DFT results

hybrid DFT (HSE06) predicts that HgZnSeS (R3m) has a calculated energy gap of 1.23 eV.
Experimentally, RbI (Fm-3m) has a band gap of 6.1 eV (rocksalt). DD-RSH-CAM with spin-orbit coupling predicts that rock salt rubidium iodide has a calculated energy gap of 6.38 eV.
hybrid DFT (HSE06) gives IrSbS (Pca21) a calculated energy gap of 1.76 eV.
DFT (r2SCAN) gives Ca3Al4Si6 (P-3m1) a calculated energy gap of 0.00 eV.
G0W0 with spin-orbit coupling gives CuPt-ordered GaAlAs2 (R3m) a calculated energy gap of 1.82 eV.
hybrid DFT (HSE06) gives KAuSe2 (P4/mbm) a calculated energy gap of 1.59 eV.
hybrid DFT (HSE06) predicts that Na2Mg(CO3)2 (R-3) has a calculated energy gap of 6.53 eV.
an optimally tuned hybrid with spin-orbit coupling predicts that MgGaF5 (C2/c) has a calculated energy gap of 11.63 eV.
hybrid DFT (HSE06) predicts that Zn2GeSe4 (I-42m) has a calculated energy gap of 2.55 eV.
hybrid DFT (HSE06) predicts that perovskite LuGaO3 (Pnma) has a calculated energy gap of 5.72 eV.
r²SCAN+rVV10 predicts that InSb4Se7 (P-3m1) has a calculated energy gap of 0.00 eV.
In the lab, NaSbTe2 (alloy, Fm-3m) shows a band gap of 0.47 eV. hybrid DFT (HSE06) gives NaSbTe2 (R-3m) a calculated energy gap of 1.17 eV.
hybrid DFT (HSE06) predicts that ScV3O9 (P21/m) has a calculated energy gap of 4.15 eV.
HSE06+D3 gives Hg5Te4S (R3m) a calculated energy gap of 0.00 eV.
DFT (r2SCAN) predicts that Ca3YPt4 (Pm) has a calculated energy gap of 0.00 eV.
hybrid DFT (HSE06) predicts that Zn2HfO4 (P4122) has a calculated energy gap of 4.59 eV.
As measured, NdCuO2 (R-3m) has an optical gap of 3.14 eV (powder). DFT (r2SCAN) gives NdCuO2 (R-3m) (remark: 4f levels left out) a calculated energy gap of 2.67 eV.
hybrid DFT (HSE06) gives Mg2CdTe3 (Imm2) a calculated energy gap of 2.69 eV.
hybrid DFT (HSE06) predicts that NaErP2S6 (P-1) (remark: 4f levels left out) has a calculated energy gap of 3.57 eV.
hybrid DFT (HSE06) gives AgClF (C2/c) a calculated energy gap of 1.62 eV.
rev-vdW-DF2 gives GaSiTe (R-3m) a calculated energy gap of 0.44 eV.
hybrid DFT (HSE06) gives chlormanganokalite (potassium hexachloromanganate(II)) a calculated energy gap of 5.33 eV.
Measurements on ZnS0.5Te0.5 (alloy) find a band gap of 2.36 eV. hybrid DFT (HSE06) gives Zn2TeS (Cm) a calculated energy gap of 2.04 eV.
hybrid DFT (HSE06) predicts that MgHgTe2 (R3m) has a calculated energy gap of 1.03 eV.